| crystal | symmetry | system | functional | remark | result | experiment |
|---|---|---|---|---|---|---|
| trigonal TaSnSSe₃ | P3m1 | [11-20], [1-100] shear strain component = +4.5% | BEEF-vdW | - | density of states within about 0.2 eV of the Fermi level 0.415 states/eV per atom; energy relative to the unstrained cell 6.479 meV/atom; shear stress 1.766 GPa | - |
| trigonal indium gallium aluminum nitride InGaAl₄N₆ | P3m1 | - | PET-MAD-S 1.6 (machine-learned potential) | without LO-TO splitting | top optical phonon 818 cm⁻¹ | - |
| trigonal ordered Hf₁.₅Ti₀.₅CGe | P3m1 | - | PBEsol | - | shear modulus (Hill average) 102.4 GPa; Young's modulus (Hill average) 254.3 GPa; elastic constant C11 284.9 GPa; elastic constant C12 84.01 GPa; elastic constant C13 113.8 GPa; elastic constant C33 285.1 GPa | - |
| triclinic CsSiS₃ | P-1 | ε_[100] = +1.5%, uniaxial | HSE06 | - | calculated smallest direct gap 3.566 eV | - |
| rhombohedral indium sulfide InS | R3m | - | HSE06+D3(BJ) | - | calculated smallest direct gap 1.696 eV | InS (Pnnm): smallest direct gap 2.44 eV (single crystal, 300 K, optical measurements) |
| hexagonal intermetallic PtNi₅ | P-6m2 | - | r²SCAN | - | energy of formation 0.08 eV per atom | - |
| K2NiF4-type Ca2SiO4 | I4/mmm | +1.5% shear strain between [001] and [100] | HSE06 | - | calculated band gap 6.14 eV | - |
| cubic niobium chromium carbide Nb₃CrC₄ | Pm-3m | +2% (001) biaxial strain, out-of-plane dimension fixed | r²SCAN | - | density of states within about 0.2 eV of the Fermi level 0.316 states/eV per atom; spin polarisation near the Fermi level 1.59 %; largest spin moment on one atom 2.438 μB; energy relative to the unstrained cell 19.23 meV/atom; mean in-plane stress, positive in tension 13.41 GPa | - |
| rhombohedral KClF₆ | R-3 | [11-20] axis strained by +2.25%, remaining dimensions unchanged | r2SCAN+D3(BJ) | without LO-TO splitting | top optical phonon 573 cm⁻¹ | - |
| cubic chromium silicide Cr₃Si | Fm-3m | ε_[001] = +1.6%, uniaxial | PBEsol | - | net moment 0.23 μB per atom | - |
| rhombohedral LaGaO₃ | - | +2.4% biaxial strain parallel to (0001) | PBEsol | - | energy relative to the unstrained cell 15.01 meV/atom; mean in-plane stress, positive in tension 8.339 GPa | - |
| orthorhombic intermetallic La₂NiSn₃ | Pmm2 | at the lattice parameters of La₂NiGe₃ | r2SCAN+rVV10 | - | density of states within about 0.2 eV of the Fermi level 0.464 states/eV per atom | - |
| trigonal La₂SSeH₂ | P-3m1 | - | WC | - | mean electron mass 0.41 electron masses | - |
| tetragonal intermetallic InAl₂ | I4/mmm | - | r²SCAN | - | density of states within about 0.2 eV of the Fermi level 0.418 states/eV per atom; Drude plasma energy (mean over directions) 12.02 eV; Drude plasma energy (in the basal plane) 12.34 eV; Drude plasma energy (along c) 11.37 eV; resistivity times mean free path, ρλ (mean over directions) 5.731 10⁻¹⁶ Ω m²; resistivity times mean free path, ρλ (in the basal plane) 5.403 10⁻¹⁶ Ω m² | - |
| NaGeSb | P3m1 | - | PBEsol | - | lowest optical phonon at the zone centre (negative if imaginary) 85.76 cm⁻¹ | - |
| TiW2MoS2Se6 | Pmm2 | - | revTPSS | doubtful: it includes the strain energy of another functional's geometry | energy of formation -0.74 eV per atom | - |
| monoclinic Rb₂OsO₂F₄ | C2/m | [010], [100] shear strain component = +2.25% | PBEsol | doubtful | mean electronic relative permittivity 2.675; long-wavelength refractive index (mean over directions) 1.636 | - |
| monoclinic intermetallic Ta₂Al₃ | C2/m | - | PBEsol | - | volume 16.3 Å³ per atom | - |
| rhombohedral ordered Sc₀.₂₅In₀.₂₅Al₀.₅N | R-3m | P = 10 GPa | SCAN | - | volume 9.7 Å³ per atom | - |
| MgSc2SiN4 | I-42m | - | r²SCAN | - | static permittivity 10.9 | - |
| orthorhombic PbHgSTe | Pmm2 | - | r²SCAN | - | volume 35.6 Å³ per atom | - |
| monoclinic ScBr₂I | C2/m | - | HSE06 | - | calculated smallest direct gap 0.634 eV | - |
| orthorhombic AlBNP | Pmm2 | - | PBEsol | - | density of states within about 0.2 eV of the Fermi level 0.169 states/eV per atom; mean Fermi velocity 8.482 10⁵ m/s; Drude plasma energy (mean over directions) 5.646 eV; resistivity times mean free path, ρλ (mean over directions) 14.53 10⁻¹⁶ Ω m² | - |
| cubic intermetallic MnNi₂ | Fd-3m | - | HSEsol | not the ground state | net moment 1.87 μB per atom | - |
| cubic ordered Hf₀.₂₅Zr₀.₇₅C | Pm-3m | at the lattice parameters of HfNb₃C₄ | r²SCAN | - | resistivity at 300 K 11.1 μΩ cm | - |
| tetragonal calcium rhodium silicide CaRhSi₅ | P4/mmm | at the lattice parameters of CaRhAl₅ | LDA | - | calculated band gap 0.00 eV | - |
| tetragonal intermetallic Hf₂Ni | I4/mcm | - | r²SCAN | - | density of states within about 0.2 eV of the Fermi level 0.863 states/eV per atom | - |
| LaInF6 | Fm-3m | +1% biaxial strain in the (001) plane | PBEsol | - | volume 21.6 Å³ per atom | - |
| rhombohedral scandium sulfide Sc₂S₃ | R-3 | P = 1 GPa | DD-RSH-CAM | - | calculated smallest direct gap 3.232 eV | Sc2S3 (Fddd) at ambient pressure: band gap 2.8 eV |
| fcc Y | Fm-3m | - | PBEsol | - | calculated band gap 0.00 eV | Y (α, P63/mmc): band gap 0 eV (a metal, no gap) |
| cubic beryllium mercury sulfide BeHg₃S₄ | P-43m | - | HSE12 | - | volume 22.4 Å³ per atom | - |
| rhombohedral ordered Sn₀.₅Ge₀.₅S₀.₅Te₀.₅ | R3m | +1.6% biaxial strain parallel to (0001) | PBEsol | - | calculated smallest direct gap 0.170 eV | - |